DFT results

According to MS-B86bl, Mg$_3$Y$_3$RhCuZn in P-62c has a density of states within about 0.4 eV of the Fermi energy of 0.712 states/eV per atom.

At the optB88-vdW level, LaOs4As12 in Im-3 (-2.4% uniaxial strain along [111], other dimensions held) shows a density of states within about 0.4 eV of the Fermi energy of 0.557 states/eV per atom.

According to DFT-LDA, CoRu$_5$Sn$_6$ in C2/m (under biaxial strain of +2.4% in the (001) plane, other dimensions fixed) has a density of states within about 0.4 eV of the Fermi energy of 1.217 states/eV per atom, a spin polarisation in the vicinity of the Fermi level of -20.02 % and a maximum spin magnetic moment on a single atom of 1.030 μB.

At the r2SCAN+SOC level, BaNb$_5$O$_8$ in P4/m (+1.5% (001) biaxial strain) shows a density of states within about 0.4 eV of the Fermi energy of 0.170 states/eV per atom.

At the DFT (r2SCAN) level, Sc6SnGeS4 in C2/m shows a density of states within about 0.4 eV of the Fermi energy of 0.504 states/eV per atom.

At the mBEEF level, Sc$_5$HfN$_5$ in C2/m (6 GPa) shows a density of states within about 0.4 eV of the Fermi energy of 0.274 states/eV per atom.

At the DFT (r2SCAN) level, TaNbNi$_2$Si$_2$ in Pmn2$_1$ (4 GPa) shows a density of states within about 0.4 eV of the Fermi energy of 0.552 states/eV per atom.

At the DFT (PBEsol) level, La4Sn3 in R-3 shows a density of states within about 0.4 eV of the Fermi energy of 0.894 states/eV per atom, a shear modulus (VRH average) of 19.90 GPa, a Young's modulus (Voigt–Reuss–Hill average) of 52.31 GPa, a C$_{11}$ of 76.58 GPa, a C$_{12}$ of 38.89 GPa and a C$_{13}$ of 36.90 GPa.

According to HISS, Sc8BiSbTe6 in Fmm2 (+2% uniaxial strain along [010]) has a density of states within about 0.4 eV of the Fermi energy of 0.426 states/eV per atom.

At the DFT-LDA level, V$_3$Pd$_7$ in C2/m ((010)-layered antiferromagnetic order) shows a density of states within about 0.4 eV of the Fermi energy of 1.209 states/eV per atom and a maximum spin magnetic moment on a single atom of 1.246 μB.

At the DFT-LDA level, Zr$_6$FeZn$_5$ in Immm shows a density of states within about 0.4 eV of the Fermi energy of 0.645 states/eV per atom and a maximum spin magnetic moment on a single atom of 0.000 μB.

At the DFT (PBEsol) level, Ti$_2$RhNiAg$_2$Al$_2$ in P-4m2 shows a density of states within about 0.4 eV of the Fermi energy of 0.642 states/eV per atom.

At the PBEsol+SOC level, Co$_4$Si in I4/m ((001)-layered antiferromagnetic order) shows a density of states within about 0.4 eV of the Fermi energy of 1.561 states/eV per atom and a maximum spin magnetic moment on a single atom of 0.000 μB.

At the hybrid DFT (HSE06) level, Zr5PbSe8 in C2/m shows a density of states within about 0.4 eV of the Fermi energy of 0.406 states/eV per atom.

According to WC, Zr$_2$VNi$_4$Si$_4$ in Imm2 has a density of states within about 0.4 eV of the Fermi energy of 0.604 states/eV per atom, a spin polarisation in the vicinity of the Fermi level of 13.49 % and a maximum spin magnetic moment on a single atom of 0.802 μB.

In experiments on unstrained USb2 (P4/nmm), the ordered moment is 1.9 μB (single crystal, for U, elastic neutron scattering). According to WC, uranium diantimonide (USb$_2$) in P4/nmm (uniaxial ε_[100] = +1.5%, ε$_⊥$ = 0) has a density of states within about 0.4 eV of the Fermi energy of 2.183 states/eV per atom and a maximum spin magnetic moment on a single atom of 1.813 μB.

At the WC level, Ru$_3$Ir in P3m1 shows a density of states within about 0.4 eV of the Fermi energy of 0.812 states/eV per atom.

According to vdW-DF-cx, MnFeSn in Pnma has a density of states within about 0.4 eV of the Fermi energy of 0.784 states/eV per atom, a spin polarisation in the vicinity of the Fermi level of -36.40 % and a maximum spin magnetic moment on a single atom of 2.654 μB.

At the PBEsol+SOC level, Pu$_4$YCo$_3$ in I4/mcm shows a density of states within about 0.4 eV of the Fermi energy of 2.660 states/eV per atom, a maximum spin magnetic moment on a single atom of 4.480 μB and a largest orbital moment magnitude on any atom of 1.957 μB.

At the DFT-LDA level, Ca$_3$Ni$_7$SiGe in R3m shows a density of states within about 0.4 eV of the Fermi energy of 0.595 states/eV per atom.

According to DFT (r2SCAN), TaNb$_{10}$ in C2/m (+1% (001) biaxial strain) has a density of states within about 0.4 eV of the Fermi energy of 1.359 states/eV per atom, a strain energy per atom of 1.271 meV/atom and an avg. in-plane stress (+ = tension) of 1.342 GPa.

At the SG4 level, La$_2$Pt in Pnma shows a density of states within about 0.4 eV of the Fermi energy of 1.021 states/eV per atom.

At the SCAN+rVV10 level, C$_{10}$H$_6$As$_4$O$_4$ in Fmmm shows a density of states within about 0.4 eV of the Fermi energy of 0.065 states/eV per atom.

Experiment gives MnPd2 (Pnma) an ordered moment of 4 μB (orthorhombic, powder, for Mn, sample with 32 at% Mn, neutron diffraction). According to DFT (PBEsol), MnPd$_2$ in Pnma has a density of states within about 0.4 eV of the Fermi energy of 0.556 states/eV per atom and a maximum spin magnetic moment on a single atom of 3.767 μB.

According to SCAN+rVV10, Ga3B4N4P3 in R3m (at 1.5 GPa) has a density of states within about 0.4 eV of the Fermi energy of 0.089 states/eV per atom.

According to DFT (r2SCAN), NbPtAg3Pd in C2/m has a density of states within about 0.4 eV of the Fermi energy of 0.639 states/eV per atom and an energy relative to the ordered Pm structure of 10.52 meV/atom.

At the DFT (PBEsol) level, Pb$_2$CdSnS$_4$ in Imm2 shows a density of states within about 0.4 eV of the Fermi energy of 0.071 states/eV per atom and an energy relative to the ordered P4mm structure of 5.386 meV/atom.

At the LAK level, FeAg3F7 in Cmmm (+3.6% shear strain between [100] and [001]) shows a density of states within about 0.4 eV of the Fermi energy of 0.337 states/eV per atom, a spin polarisation in the vicinity of the Fermi level of 61.91 % and a maximum spin magnetic moment on a single atom of 4.285 μB.

According to LAK, BaSr$_2$RuSb$_2$O$_6$ in P3m1 (+2% (0001) biaxial strain) has a density of states within about 0.4 eV of the Fermi energy of 0.295 states/eV per atom.

At the DFT (r2SCAN) level, V$_2$FePtNi$_4$Pd$_4$ in P1 shows a density of states within about 0.4 eV of the Fermi energy of 0.859 states/eV per atom, a spin polarisation in the vicinity of the Fermi level of 20.26 % and a maximum spin magnetic moment on a single atom of 3.434 μB.

According to DFT (r2SCAN), V$_3$IrNi$_3$Si$_5$ in R3m has a density of states within about 0.4 eV of the Fermi energy of 0.425 states/eV per atom, a spin polarisation in the vicinity of the Fermi level of 5.77 % and a maximum spin magnetic moment on a single atom of 0.982 μB.

At the DFT (r2SCAN) level, WCo$_4$NiSi$_9$ in R3m (uniaxially strained by -1.2% along [1-100]) shows a density of states within about 0.4 eV of the Fermi energy of 0.308 states/eV per atom, a strain energy per atom of 1.516 meV/atom and a stress along the uniaxial loading direction (positive for tension) of -2.986 GPa.